[r²SCAN+rVV10] As4 Cs1 Ge2 Ru7 Ta4 (I-4m2, #119): formation energy from the elements = -0.37 eV/atom
[r²SCAN] Be1 Na2 Se4 Si1 (C2/c, #15): formation energy from the elements = -0.96 eV/atom
[r²SCAN] As2 C2 Ta3 (P-3m1, #164): formation energy from the elements = -0.43 eV/atom
[r²SCAN+rVV10] In2 Mg2 Se5 (R3m, #160): formation energy from the elements = -0.96 eV/atom
[HSE06] Ag2 O2 Zn1 (P41212, #92): formation energy from the elements = -0.61 eV/atom
[r²SCAN+rVV10] Be7 Cs2 Hf8 Hg1 Ni1 Te8 (P1, #1): formation energy from the elements = -0.70 eV/atom
[r²SCAN] Li3Mg22TiGe13 (R3): formation energy from the elements = -0.35 eV/atom
[r²SCAN] O49 Ti24 (Amm2, #38): formation energy from the elements = -3.24 eV/atom
[r²SCAN] BaSrCa4Ru8Si8 (P4mm): formation energy from the elements = -0.72 eV/atom
[r²SCAN] Sc2Hf3Ir3Cu2Sn2Sb3 (R3m): formation energy from the elements = -0.86 eV/atom
[r²SCAN] In1 Sr3 (Fm-3m, #225): formation energy from the elements = -0.19 eV/atom
[r²SCAN] Ir1 P1 Ru1 Si1 (Pmn21, #31): formation energy from the elements = -0.63 eV/atom
[r²SCAN] C4 N2 Sc1 Ti5 (Pmmm, #47): formation energy from the elements = -1.27 eV/atom
[r²SCAN] GaSi3C3N (R3m): formation energy from the elements = -0.39 eV/atom
[r²SCAN] Li3Ga7Ge6N16 (P63): formation energy from the elements = -0.53 eV/atom
[r²SCAN] Hf2 N4 Rb1 Ti1 (R3m, #160): formation energy from the elements = -1.53 eV/atom
[HSE06+D3] As1 In1 Se3 (Cmc21, #36): formation energy from the elements = -0.38 eV/atom
[HSE06] Lu(NH2)3 (R-3c): formation energy from the elements = -0.64 eV/atom
[r²SCAN] Ba2Sc6Te9 (P-62m): formation energy from the elements = -1.54 eV/atom
[r²SCAN] Ge1 Ni4 Zn3 (Im-3m, #229): formation energy from the elements = -0.24 eV/atom
[r²SCAN] Ti2NbRh2Au2 (I4/mmm): formation energy from the elements = -0.51 eV/atom
[r²SCAN] In1 Na1 Se2 (I-42d, #122): formation energy from the elements = -1.00 eV/atom
[r²SCAN+rVV10] anorpiment (arsenic trisulfide): formation energy from the elements = -0.17 eV/atom; vs experimental value: As2S3 (P21/c): formation enthalpy -91.61 kJ/mol (298 K, fluorine bomb calorimetry)
[HSE06+D3] Ag1 Cd1 Cl1 S1 (P-4m2, #115): formation energy from the elements = -0.59 eV/atom
[r²SCAN+rVV10] Bi8 Rh5 (P-1, #2): formation energy from the elements = -0.18 eV/atom
[r²SCAN] Ca1 N18 Si17 Ti36 (P-6m2, #187): formation energy from the elements = -1.27 eV/atom
[r²SCAN] B4 Pt9 Re3 (P-62m, #189): formation energy from the elements = -0.10 eV/atom
[r²SCAN] Ni10 Pb1 Te2 Zn8 (I4/mmm, #139): formation energy from the elements = -0.20 eV/atom
[r²SCAN+U] ferberite (iron tungstate): formation energy from the elements = -2.04 eV/atom; vs experimental value: formation enthalpy -1155 kJ/mol (298 K)
[r²SCAN+rVV10] AgCuAl2Te4 (I-4): formation energy from the elements = -0.39 eV/atom
[r²SCAN] B6 O12 U1 (Pc, #7): formation energy from the elements = -2.66 eV/atom
[r²SCAN+U+rVV10] Cl4 Cr12 F2 Ge6 O27 (C2, #5): formation energy from the elements = -2.11 eV/atom